[MS-PBEl] Ag3Zr6TiHf2 (space group #65), +3% equibiaxial strain in (001): density of states N(E) averaged over approximately EF ± 0.4 eV = 0.901 states/eV per atom
[LDA] HfSiO4 (space group I41/amd), +1% biaxial strain in the (001) plane: average volume per atom = 10.6 Å3/atom; vs experiment: unstrained HfSiO4 (I41/amd): volume 10.73 Å³/atom (diffraction)
[HSE06] Ca2BaPAs (space group #99): me* = 0.31 mₑ
[r2SCAN] Ta2NbRu (space group Fm-3m): formation energy from the elements = -0.29 eV atom⁻¹
[PET-OMat-S (machine-learned potential)] RhRuHf2 (space group #123): single-crystal elastic constant C44 = 63.32 GPa, Poisson's ratio νH in the Hill approximation = 0.365, speed of sound (longitudinal, polycrystalline) = 4.350 km s⁻¹, polycrystalline transverse sound velocity = 2.007 km s⁻¹, Debye temperature (elastic) = 260.8 K
[PBEsol] Hf2BiKO6 (space group #99) (remark: doubtful): hole effective mass (harmonic mean over directions) = 1.970 mₑ
[r2SCAN] HfGaInMgO6 (space group #146): direction-averaged optical dielectric constant = 4.021, long-wavelength index of refraction (isotropic average) = 2.005, refractive index difference ne − no = -0.047
[PET-OMAD-S (machine-learned potential)] Ti3MgN (space group #221): formation energy from the elements = -0.82 eV atom⁻¹
[PBEsol] GeSi5C6 (space group P31m) (remark: without LO-TO splitting): top zone-centre optical mode = 839 cm⁻¹
[r2SCAN] PdKRbC2 (space group #156): average volume per atom = 25.3 Å3/atom
[PBEsol] Ti4GaC2As (space group P-6m2): bulk modulus = 162 GPa
[r2SCAN] TaLaSrBaO6 (space group #8): volumetric mass density = 6.785 g/cm^3, ⟨dNN⟩ = 2.157 Å, a-axis length = 10.36 Å, unit-cell parameter b = 6.041 Å, unit cell dimension c = 6.095 Å, ∠(a, c) of the conventional cell = 124.7 deg
[HSE06+D3(BJ)] BiSb3S4TeSe (space group #8): average volume per atom = 25.3 Å3/atom
[WC] Zn2ScSb (space group #139): density of states N(E) averaged over approximately EF ± 0.2 eV = 0.584 states/eV per atom, Fermi-surface average of vF = 5.730 10⁵ m/s
[SevenNet-l3i5 (machine-learned potential)] La3LuCu4O4 (space group I4mm): lowest ω_opt(Γ) (< 0 if imaginary) = -72.18 cm⁻¹
[GW (G0W0@r2SCAN)] CdZrO3 (space group Pnma): theoretical minimum direct energy gap = 3.976 eV